Simulation summary

Al3BO6 in Pnma by r2SCAN → D<sub>calc</sub> 3.78 g/cm^3, energy relative to competing phases 18 meV per atom, energy of cohesion 6.52 eV atom⁻¹
Ca<sub>3</sub>Fe<sub>2</sub>O<sub>7</sub> (calcium iron oxide) in P2<sub>1</sub>, #4 by r2SCAN → D<sub>calc</sub> 4.22 g/cm^3, energy relative to competing phases 1 meV per atom, energy of cohesion 5.39 eV atom⁻¹
RbAgSe (rubidium silver selenide) in P6<sub>3</sub>/mmc, #194, temperature: 300 by Boltzmann equation in PET-MAD, on a structure that the potential relaxed and DFT didn't → relative coherence contribution to the lattice thermal conductivity at 300 K (BTE, machine-learned potential) 6.00 %, fractional four-phonon scattering rate Γ<sub>4</sub>/Γ<sub>tot</sub> of heat-carrying phonons at 300 K from the Boltzmann transport equation (BTE) using an ML interatomic potential 24.0 %, phonon mean free path at 50% cumulative lattice thermal conductivity at 300 K (BTE, machine-learning potential) 14.1 nm, κ<sub>ph</sub>(300 K) along a from Boltzmann transport with a machine-learned force field 1.61 W m⁻¹ K⁻¹, lattice thermal conductivity along the b axis at 300 K from the Boltzmann transport equation with a machine-learning potential 1.61 W m⁻¹ K⁻¹, κ<sub>ph</sub> ∥ c (300 K, BTE, ML potential) 0.85 W m⁻¹ K⁻¹
Li5Nb5Rh5Tl2In3 in R3m by r2SCAN+rVV10 → ΔH<sub>f</sub> -0.35 eV atom⁻¹
spinel LiTi<sub>2</sub>O<sub>4</sub> by r2SCAN (remark: the magnetic order is undecided) → net magnetic moment μ 0.09 Bohr magnetons per atom
Mn2Fe3Ga3 in Cmmm by r2SCAN → D<sub>calc</sub> 7.85 g/cm^3, energy relative to competing phases 52 meV per atom, energy of cohesion 3.75 eV atom⁻¹, N(E<sub>F</sub>) 0.48 per eV per atom
LiAgSb<sub>2</sub>Se<sub>4</sub> in P2<sub>1</sub>/m, #11 by r2SCAN → net magnetic moment μ 0.00 Bohr magnetons per atom
HgSi<sub>2</sub>O<sub>5</sub> in P2<sub>1</sub>/c, #14 by r2SCAN0 → electronic dielectric constant 2.43, lowest Γ-point optical vibrational wavenumber 29 1/cm, highest optical phonon frequency for q → 0 including the nonanalytic term 1201 1/cm
BeGa<sub>2</sub>S<sub>4</sub> (beryllium gallium sulfide) in I-4, #82 by HSE06 → calculated E<sub>g</sub> 3.92 eV
K2TlW2Mo2O12 in P-4m2 by r2SCAN → net magnetic moment μ 0.00 Bohr magnetons per atom
CoAl<sub>5</sub>(BO<sub>3</sub>)<sub>6</sub> in P321, #150 by r2SCAN → D<sub>calc</sub> 3.83 g/cm^3, energy relative to competing phases 12 meV per atom, energy of cohesion 6.48 eV atom⁻¹
CaBi<sub>2</sub>Te<sub>4</sub> (calcium bismuth telluride) in R-3m, #166 by r2SCAN+rVV10 → minimum optical vibrational frequency 27 1/cm, highest optical phonon frequency for q → 0 including the nonanalytic term 221 1/cm
Ca<sub>3</sub>Zn<sub>3</sub>Sb<sub>4</sub> (calcium zinc antimonide) in I-43d, #220, temperature: 300, bands: hse06, carriers: electrons, doping: 19 by AMSET without the carriers' screening of phonons (r2SCAN's bands fitted to HSE06's, with spin-orbit coupling) → μ<sub>e</sub> (AMSET, 300 K) 359 cm²/Vs, second-best-axis μ<sub>n</sub> at 300 K computed with AMSET 359 cm²/Vs, polar optical phonon (POP) fraction of intrinsic electron scattering at 300 K 96 %, 1/τ<sub>POP</sub> (electrons, pure crystal, 300 K) 23.4 per ps, AMSET carrier mobility at an n-type doping level of 10¹⁹ cm⁻³ and T = 300 K 300 cm²/Vs, electrical conductivity at an electron concentration of 10¹⁹ cm⁻³ and 300 K (AMSET) 481 S/cm
YSc<sub>2</sub>N<sub>3</sub> (yttrium scandium nitride) in P-3m1, #164 by r2SCAN → volume 12.4 Å3/atom
MgCdZn<sub>2</sub>Te<sub>4</sub> (magnesium cadmium zinc telluride) in R3m, #160, carriers: both by HSE06 → smallest HSE06 direct gap between the top two valence bands near the band edge 0.14 eV, heavier of the HSE06 electron and hole DOS masses 0.61 m_0
pyrite-type SiP<sub>2</sub> by r2SCAN → volume 15.6 Å3/atom; vs expt.: volume = 15.36 Å³/atom (diffraction)
Lu<sub>3</sub>Mg<sub>2</sub>AlTi<sub>2</sub>O<sub>12</sub> in I4<sub>1</sub>/acd, #142 by r2SCAN with the gap of HSE06, with independent particles → largest principal value of the long-wavelength refractive index n<sub>∞</sub> 1.95, effective single-oscillator energy 10.2 eV
CuBTe2 in I-42d, carriers: holes by PBEsol, with the gap widened to HSE06's → ion-clamped dielectric constant (E<sub>g</sub> increased to the HSE06 value) 10.6, static dielectric constant with the band gap corrected to the HSE06 value 11.0
PbCeN in P4/nmm by r2SCAN → ΔH<sub>f</sub> -1.17 eV atom⁻¹
patronite VS4 in C2/c by HSE06 → calculated direct gap E<sub>g</sub>^dir 2.63 eV; vs expt.: band gap = 1.0 eV (approximate)
KNaGdScS<sub>4</sub> in P2<sub>1</sub>/m, #11 by r2SCAN → ΔH<sub>f</sub> -2.06 eV atom⁻¹
GaP in P63/mmc, (20-21) surface by r2SCAN → workfunction 4.50 eV; vs expt.: GaP (F-43m): work function = 4.8 eV
CoPt<sub>2</sub> intermetallic in Immm, #71 by r2SCAN → volume 14.1 Å3/atom
Ta3WNi4B4 in Pmm2 by r2SCAN, with independent particles → film extinction coefficient at 193 nm 2.05, real part of the film's complex refractive index at 193 nm 1.83, film thickness required to reach an optical density of 3 at 193 nm 52 nm